Calculated properties

DFT-LDA predicts that ordered Zr0.5Ti0.5Te2 (space group P2/m) (+1% uniaxial strain along [001]) has a computed bandgap energy of 0.00 eV.

PBEsol+SOC gives ordered Sr0.5Ca0.5Pt3Al2 (space group P6/mmm) a computed bandgap energy of 0.00 eV.

CAM-B3LYP predicts that HfSn2SiO8 (space group Immm) has a computed bandgap energy of 7.28 eV.

GW (G0W0 from LDA) predicts that rhombohedral potassium niobate (+2% biaxial strain in the (10-10) plane) has a computed bandgap energy of 3.71 eV.

HSE06 hybrid DFT gives Zr4Ti4CdAg3 (space group I4mm) (on the lattice of Zr4Ti4CuAg3) a computed bandgap energy of 0.00 eV.

HSE06 hybrid DFT gives CsO4Rb2Re (space group I-4) a computed bandgap energy of 3.21 eV.

r2SCAN meta-GGA gives Fe5Ge3 (space group I4/mcm) a computed bandgap energy of 0.00 eV.

optB88-vdW gives ordered Hf0.25Zr0.25Ti1.5Ge (space group Amm2) a computed bandgap energy of 0.00 eV.

PBE0 predicts that BiNaO6Pb2 (space group P4mm) has a computed bandgap energy of 2.15 eV.

WC gives Ga5InN6 (space group P2/m) a computed bandgap energy of 0.00 eV.

LDA+SOC predicts that lutetium fluoride (space group Pm-3m) has a computed bandgap energy of 5.39 eV.

DD-r2SCANH gives Tl3NbO4 (space group I-42m) a computed bandgap energy of 3.03 eV.

rMS-RPBEl predicts that RuFeP4 (space group P2/m) (+1% biaxial strain in the (001) plane) has a computed bandgap energy of 0.49 eV.

As measured, PdIn (B2, Pm-3m) has a band gap of 0 eV (a metal, no gap). DFT (PBEsol) gives PdIn (space group Pnma) a computed bandgap energy of 0.00 eV.

DFT (PBEsol) gives ordered GeSe0.25Te0.75 (space group Cm) (+1.8% shear strain between [010] and [001]) a computed bandgap energy of 0.24 eV.

PBEsol0 predicts that C3H9Br2IS (space group C2/c) has a computed bandgap energy of 4.08 eV.

HSEsol predicts that ordered TiPdGe0.5Si0.5 (space group Pmc21) has a computed bandgap energy of 0.00 eV.

r2SCAN meta-GGA gives IrRhSi2 (space group P21/m) (+1% biaxial strain in the (010) plane, other dimensions held) a computed bandgap energy of 0.00 eV.

GW (G0W0 from r2SCAN) predicts that Ag2ZnSiSSe3 (space group Cm) has a computed bandgap energy of 1.92 eV.

DFT (PBEsol) gives AgCo2S4 (space group Fd-3m) a computed bandgap energy of 0.00 eV.

PBEsol+D3 gives ordered Hg0.25Cd0.75S0.75Te0.25 (space group R3m) a computed bandgap energy of 0.00 eV.

r2SCAN meta-GGA predicts that AgAlRhTi (space group I-4m2) (on the lattice of TiCoAgAl) has a computed bandgap energy of 0.00 eV.

HSE06 hybrid DFT gives K2NbS4V (space group P-6m2) a computed bandgap energy of 0.43 eV.

Experiment gives Cs2AgBiBr6 (double perovskite, Fm-3m) a band gap of 2.19 eV (earlier high-pressure experiment). HSE06@PBE predicts that cesium silver bismuth bromide (space group Fm-3m) (+3% biaxial strain in the (111) plane) has a computed bandgap energy of 2.02 eV.

When NbSn2 (Fddd) is measured, the band gap is 0 eV (a metal, no gap). HSE06 hybrid DFT gives NbSn2 (space group P6422) a computed bandgap energy of 0.00 eV.

PBEsol+DMFT predicts that Mn2CSb (space group P63/mmc) has a computed bandgap energy of 0.00 eV.

PBEsol0 gives BeMg3S3Te (space group Amm2) a computed bandgap energy of 3.60 eV.

optB86b-vdW predicts that PdNiCuSn (space group Pmmm) (+2.4% shear strain between [001] and [010]) has a computed bandgap energy of 0.00 eV.

HSE06 hybrid DFT predicts that ordered Cs0.6Na0.4Cl0.6I0.2Br0.2 (space group I-4m2) (on the lattice of Cs3Ag2Cl3IBr) has a computed bandgap energy of 4.31 eV.

HSE06 hybrid DFT gives Al4Se4TeS (space group Pmm2) (-3% biaxial strain in the (100) plane) a computed bandgap energy of 3.16 eV.

GW (G0W0 from PBE) gives O8Pb5S (space group P21/c) (-2% biaxial strain in the (001) plane) a computed bandgap energy of 3.07 eV.

MVS gives Mo4Pt4Ru4TaW3 (space group Immm) a computed bandgap energy of 0.00 eV.